Crystal & Space group & Case & Method & Remark & Result & experimental value \\
\hline
orthorhombic Cr$_{2}$Sr$_{2}$O$_{5}$ & Pmmm & - & optPBE-vdW & doubtful: it includes the strain energy of another functional's geometry & formation energy -2.51 eV per atom & - \\
B2 InPd & - & ε$_{biax}$ = +1.5% in the (111) plane & LAK & - & calculated band gap E$_{g}$ 0.00 eV & unstrained InPd (B2, Pm-3m): band gap = 0 eV (a metal, no gap) \\
tetragonal PtFe$_{2}$Mo & I$\bar{4}$m2 & - & TASK & doubtful & electronic density of states near the Fermi level (within about 0.2 eV) 0.669 states/eV per atom; Fermi velocity averaged over the Fermi surface 2.962 10⁵ m/s; spin polarization P close to the Fermi level -10.07 %; highest spin magnetic moment among all atomic sites 2.826 μB & - \\
A15 Nb$_{3}$Si & - & - & r2SCAN+rVV10 & - & mean atomic volume 16.4 Å³/atom & Nb3Si (Pm-3m): volume = 18.79 Å³/atom (diffraction) \\
orthorhombic HgZn$_{3}$Se$_{2}$Te$_{2}$ & Amm2 & in the unit cell of Cd$_{3}$HgSe$_{2}$Te$_{2}$ & r2SCAN & - & strong-absorption onset (α = 10 μm⁻¹) 1.899 eV; R at 589 nm 32.49 %; refractive index at 589 nm 3.421; extinction coefficient κ (λ = 589 nm) 0.850; refractive index at 193 nm 1.898; extinction coefficient κ (λ = 193 nm) 1.834 & - \\
rhombohedral InTlZn$_{3}$Se$_{6}$ & R3 & - & TASK & - & calculated direct gap E$_{g}$,dir 1.316 eV & - \\
moissanite-6H (SiC) & - & initial space group P63mc, form 2 & non-SCC DFTB (tight binding) & - & relative energy vs. the R3m polymorph -0.35 meV per atom & - \\
monoclinic Nb$_{2}$PtTe$_{6}$ & C2/m & - & MS-B86bl & doubtful: it includes the strain energy of another functional's geometry & formation energy -0.44 eV per atom & - \\
monoclinic CdSiAs$_{2}$ & Cm & - & PET-OMat-S (machine-learned potential) & - & energy relative to the ordered I$\bar{4}$2d structure 154.4 meV per atom & - \\
Sr2Au4AgSn3 & P-4m2 & -1% biaxial strain in the (001) plane & PET-OMat-S (machine-learned potential) & - & ΔE vs. the undeformed cell 0.610 meV per atom; average in-plane stress (tensile positive) -0.339 GPa & - \\
LiAg2NiO3 & P1 & - & r2SCAN & - & calculated gap between occupied and unoccupied bands at the sampled k-points (may overestimate the band gap, reported as 0 below 0.1 eV) 0.00 eV & - \\
orthorhombic VOH$_{3}$ & Aem2 & - & LDA & - & net magnetic moment μ 0.40 μ_B/atom & - \\
rhombohedral Sb$_{2}$S$_{3}$ & R$\bar{3}$c & - & HSE06 & - & unit-cell edge length a 7.648 Å; cell parameter along the c axis 17.39 Å; theoretical density 3.842 g cm⁻³; average nearest-neighbour interatomic distance 2.522 Å; shortest Sb–X distance (X in the first shell) 2.522 Å; maximum first-shell Sb–neighbour separation r$_{max}$ 3.173 Å & Sb2S3 (Pnma): density = 4.64 g/cm³ (288 to 298 K) \\
PtIrCu2Al2 & Fmm2 & - & LDA & - & electronic density of states near the Fermi level (within about 0.2 eV) 0.489 states/eV per atom & - \\
FeN3O3Br & P63mc & at 3 GPa & rVV10 & doubtful & electron effective mass 4.49 m_e & - \\
orthorhombic PtSrO$_{3}$ & Cmcm & - & r2SCAN & - & mean atomic volume 12.5 Å³/atom & - \\
orthorhombic GaScGe & Cmcm & - & PBEsol & - & Debye characteristic temperature from elastic data 335.8 K & - \\
triclinic AlAgP$_{2}$SeS$_{5}$ & P1 & - & r2SCAN+D3(BJ) & - & mean atomic volume 20.5 Å³/atom & - \\
monoclinic InCu$_{6}$Y$_{6}$Ge$_{2}$ & C2/m & - & HSE06 & - & calculated band gap E$_{g}$ 0.00 eV & - \\
monoclinic Sn$_{3}$O$_{4}$ & P2$_{1}$/c & ε$_{biax}$ = -1.5% in the (100) plane & r2SCAN+rVV10 & - & mean atomic volume 15.8 Å³/atom & - \\
trigonal Cd$_{5}$BeSe$_{6}$ & P3m1 & - & PBEsol & - & electron effective mass 0.08 m_e & - \\
tetragonal WSbBi & I4/mmm & +0.8% [001] uniaxial strain & r2SCAN+rVV10 & - & mean ε$_{trans}$ -0.092 % & - \\
orthorhombic NiCo$_{2}$FeMn & Fmm2 & ε$_{biax}$ = -1.2% in the (001) plane & SevenNet-0 (machine-learned potential) & doubtful: it relaxed to a cell whose proportions differ from the given one's by over 8% & ΔE vs. the undeformed cell 6.551 meV per atom; average in-plane stress (tensile positive) -8.552 GPa & - \\
Sn₆SSeTe₄ & Cm & - & PBEsol & - & average Sn-site bond length (first coordination sphere) 3.029 Å & - \\